First-principles data

KPb12MoS14 (R-3), (3-1-24) surface by r²SCAN → γ_surf 0.27 J m⁻²
Ag₂CdSiTe₂Se₂ (No. 5), (100)-oriented surface by r²SCAN+rVV10 → VBM depth below vacuum 5.00 eV
Pt₂NiAl (No. 123) by r²SCAN+rVV10 → modulus of elasticity in shear 112 GPa, Young's modulus E 290 GPa
TiB₃O₆ (No. 185) by HSE06 → computed minimum vertical gap between the valence and conduction bands 2.76 eV
Mg9(CN2)7(OH)2F2 (P-3m1) by r²SCAN+rVV10 → computed band gap Eg 0.54 eV
half-Heusler TiCoSn, (100)-oriented surface by r²SCAN → γ_surf 1.53 J m⁻²
KInS₂ (No. 140) by HSE06+D3 → average volume per atom 23.8 Å3/atom [measured: KInS2 (C2/c): volume 27.91 Å³/atom (diffraction)]
Li₂PbTeO₆ (No. 146), neutral O-site vacancy (V_O) by r²SCAN+rVV10 → M_tot(with vacancy) − M_tot(pristine) 0.00 μB
Sb₃₂O₄₇Te (No. 1) by r²SCANh → formation energy per atom -1.34 eV/atom
Sr₁₄Mg₂₇Sb₂₈ (No. 143) by r²SCAN → incompressibility 40 GPa
Cu₃Al₃Si₅P₈Se₄ (No. 82) by HSE06 → computed minimum vertical gap between the valence and conduction bands 1.79 eV, calculated density 3.56 g/cc, energy relative to the most stable decomposition products 24 meV atom⁻¹
Tl₂WO₆ (No. 13) by r²SCAN → formation energy per atom -1.43 eV/atom
Hf₄Ge₂Si₄SbTe (No. 38) by r²SCAN → magnetic moment per atom 0.00 μ_B/atom
HgCdTe2 (R3m), start: HSE06 by G₀W₀@HSE06 → smallest direct quasiparticle gap from G0W0 on top of HSE06 0.78 eV, difference between the lowest direct and fundamental band gaps (E_dir − Eg) from G₀W₀ on top of HSE06 0.00 eV
TaFeCo (No. 74), (121)-oriented surface by r²SCAN → γ_surf 2.78 J m⁻²
BeGe₂₀Si₁₀N₄₀ (No. 6), (001)-oriented surface by r²SCAN (remark: may be polar) → γ_surf 1.84 J m⁻²